NaLaHf2O6 (I-42m), +1% biaxial strain in the (110) plane
functional: GGA-PBE
hole conductivity effective mass (directional harmonic mean): 1.287 m0
energy relative to the unstrained structure: 2.794 meV/atom
average in-plane stress (σxx + σyy)/2 (tensile > 0): 3.454 GPa

ordered MoSe0.5Te1.5 (P3m1)
functional: LDA
hole conductivity effective mass (directional harmonic mean): 1.381 m0

ScAlO3 (Cm), -0.8% uniaxial strain along [100]
functional: r²SCAN
remark: doubtful
hole conductivity effective mass (directional harmonic mean): 1.639 m0

ZnGeN2 (R-3m)
functional: GGA-PBEsol
hole conductivity effective mass (directional harmonic mean): 0.621 m0
Voigt–Reuss–Hill shear modulus: 101.0 GPa
aggregate Young's modulus Y (VRH): 262.0 GPa
elastic stiffness coefficient c11: 443.9 GPa
elastic stiffness coefficient c12: 129.5 GPa

51R-SiC, +1.6% biaxial strain in the (0001) plane
functional: GGA-PBE
hole conductivity effective mass (directional harmonic mean): 0.507 m0
energy relative to the unstrained structure: 9.273 meV/atom
average in-plane stress (σxx + σyy)/2 (tensile > 0): 8.654 GPa
observed: unstrained SiC (alpha, wurtzite, P63mc): hole mass 1 m_e (300 K)

LaNbO4 (P-4m2)
functional: GGA-PBEsol
hole conductivity effective mass (directional harmonic mean): 6.147 m0

Sr3Zr2SnO9 (P4/mmm), at 4 GPa
functional: GGA-PBE
hole conductivity effective mass (directional harmonic mean): 1.337 m0

Hf2N2O (Cm), +2.25% shear strain between [010] and [100]
functional: GGA-PBE
hole conductivity effective mass (directional harmonic mean): 1.278 m0

PbSrHfSnO6 (P4/mmm)
functional: vdW-DF-C09
hole conductivity effective mass (directional harmonic mean): 1.473 m0

ordered Cd0.5Zn0.5SnO3 (R3), -1% biaxial strain in the (0001) plane
functional: GGA-PBE
hole conductivity effective mass (directional harmonic mean): 2.367 m0
energy relative to the unstrained structure: 2.555 meV/atom
average in-plane stress (σxx + σyy)/2 (tensile > 0): -3.069 GPa

Li2TaNbO6 (R-3)
functional: GGA-PBEsol
hole conductivity effective mass (directional harmonic mean): 1.671 m0

vacancy-ordered double perovskite Rb2SnBr6, -0.75% biaxial strain in the (001) plane
functional: r²SCAN
remark: doubtful
hole conductivity effective mass (directional harmonic mean): 1.143 m0

HfS2, sheet
functional: RPBE
hole conductivity effective mass (directional harmonic mean): 0.266 m0

MgCdZnO3 (P3m1), -2% biaxial strain in the (0001) plane
functional: LDA (VWN)
hole conductivity effective mass (directional harmonic mean): 1.015 m0

ordered MgPb2S2.5Se0.5 (P3m1), on the lattice of Mg2Hg4S5Se
functional: GGA-PBE
hole conductivity effective mass (directional harmonic mean): 0.631 m0

CdHgZn3S5 (R3m), +1.6% biaxial strain in the (0001) plane, other dimensions held
functional: r²SCAN
hole conductivity effective mass (directional harmonic mean): 0.422 m0
energy relative to the unstrained structure: 4.770 meV/atom
average in-plane stress (σxx + σyy)/2 (tensile > 0): 2.276 GPa

SrFe2HfO6 (R3), +1% biaxial strain in the (0001) plane
functional: r²SCAN
remark: doubtful
hole conductivity effective mass (directional harmonic mean): 2.895 m0

WMo3S8 (Pmm2), +3% biaxial strain in the (010) plane
functional: LDA
hole conductivity effective mass (directional harmonic mean): 0.641 m0

InGa7P8 (P3m1)
functional: LDA
hole conductivity effective mass (directional harmonic mean): 0.337 m0

K2AgVS4 (Fddd)
functional: GGA-PBE
hole conductivity effective mass (directional harmonic mean): 1.316 m0

Ga2AlN3 (C2/c), on the lattice of Sc2AlN3
functional: GGA-PBEsol
remark: doubtful
hole conductivity effective mass (directional harmonic mean): 0.687 m0

Ca2TiSnO6 (P4/mmm)
functional: GLLB-SC
remark: doubtful
hole conductivity effective mass (directional harmonic mean): 1.403 m0

Ca2OCl2 (Cmmm)
functional: mBJ
hole conductivity effective mass (directional harmonic mean): 2.304 m0

Cu2O (Pn-3m)
functional: PBEsol+D3(BJ)
hole conductivity effective mass (directional harmonic mean): 0.316 m0
elastic stiffness coefficient c11: 156.0 GPa
elastic stiffness coefficient c12: 142.9 GPa
elastic stiffness coefficient c44: -0.95 GPa
observed: hole mass 0.58 m_e (cuprite), C11 121 GPa, C12 108.6 GPa (cuprite, 293 K), C44 10.9 GPa (cubic)